First-principles data

When Al3Ru2 (#139) (-2% strain applied along the [100] axis) is calculated with GGA-PBEsol, the average volume per atom is 13 A^3/atom.

When Ga5N4As (#44) is calculated with PET-MAD-S 1.6 (machine-learned potential), the average volume per atom is 13 A^3/atom.

In the lab, HgI2 (Cmc21) at ambient pressure shows a volume of 40.75 Å³/atom (diffraction). When HgI2 (#36) (under 1 GPa) is calculated with MACE-MPA-0+D3(BJ) (machine-learned potential), the average volume per atom is 35 A^3/atom.

We ran LDA on Be3HgTe4 (P-43m) (+3% biaxial strain in the (110) plane) and found that its average volume per atom is 25 A^3/atom.

When CuAu3 (Pm-3m) is measured, the volume is 15.76 Å³/atom (diffraction). We ran GGA-PBEsol on CuAu3 (#139) and found that its average volume per atom is 16 A^3/atom.

Experiment gives AlYO3 (P63/mmc) a volume of 12.34 Å³/atom (diffraction). When AlYO3 (P21/m) is calculated with MACE-MPA-0 (machine-learned potential), the average volume per atom is 14 A^3/atom.

We ran vdW-DF2 on B20 CoSi (P213) and found that its average volume per atom is 12 A^3/atom.

When HgIn2Te3Se (Cm) is calculated with HSE12, the average volume per atom is 34 A^3/atom.

When unstrained BN (F-43m) is measured, the volume is 5.91 Å³/atom (diffraction). We ran r²SCAN+rVV10 on r-BN (R3m) (+1% uniaxial strain along [11-20]) and found that its average volume per atom is 9 A^3/atom.

We ran rSCAN on GaKSi (#194) and found that its average volume per atom is 27 A^3/atom.

We ran vdW-DF3-opt1 on GaZr2C (#166) and found that its average volume per atom is 17 A^3/atom.

Experimentally, ZnTe (P63mc) has a volume of 27.59 Å³/atom (diffraction). We ran bond-order (force field) on wurtzite ZnTe and found that its average volume per atom is 27 A^3/atom.

When WMoSe3Te (#156) is calculated with LDA, the average volume per atom is 21 A^3/atom.

We ran GGA-PBEsol on Cu2NaKTe2 (#12) and found that its average volume per atom is 26 A^3/atom.

When NiMg3O4 (#221) (-3% strain applied along the [110] axis) is calculated with GGA-PBEsol, the average volume per atom is 9 A^3/atom.

We ran GGA-PBEsol on Co3Si (#221) and found that its average volume per atom is 10 A^3/atom.